First-principles data

1. zirconium trisulfide (ZrS3) (P2_1/m, #11): HSE06+D3(BJ) V/N 20 Å³ per atom
2. Zr2NbRh (P4/mmm): r²SCAN V/N 19 Å³ per atom
3. HfSn2PtSe8 (Cm, #8): rev-vdW-DF2 V/N 26 Å³ per atom
4. ZnSiSbAs (I2_12_12_1, #24): PBEsol+U V/N 24 Å³ per atom
5. Mo5S6Se4 (Cm, #8): rVV10 V/N 20 Å³ per atom
6. Sn3PtS8 (P-3m1, #164): PET-MAD-S 1.6+D3(BJ) (machine-learned potential) V/N 22 Å³ per atom
7. strontium carbide (SrC2) (C2/m, #12): PET-OMat-S (machine-learned potential) V/N 20 Å³ per atom [observed: SrC2 (I4/mmm): volume = 19.09 Å³/atom (diffraction)]
8. Co2AgAl3 (P4/mmm): HSE06 V/N 13 Å³ per atom
9. VSnS3Se (Ima2): PET-OMat-S (machine-learned potential) V/N 23 Å³ per atom
10. Ta2Nb (I4/mmm, #139): PBEsol V/N 18 Å³ per atom
11. sodium bifluoride (NaHF2) (Pnnm, #58): PBEsol V/N 11 Å³ per atom [observed: NaHF2 (R-3m): volume = 11.98 Å³/atom (diffraction)]
12. Cs2OsO2Cl4 (I4/mmm, #139): r2SCAN+rVV10 V/N 27 Å³ per atom
13. Y3RuAu2 (P4/mmm, #123): PBEsol V/N 21 Å³ per atom
14. CdZnSn2As4 (I-4, #82): PET-MAD-S 1.6 (machine-learned potential) V/N 27 Å³ per atom
15. CsKAu2 (P4/mmm, #123): r²SCAN V/N 35 Å³ per atom
16. Ga2SbP (Pmc2_1, #26): PBEsol V/N 24 Å³ per atom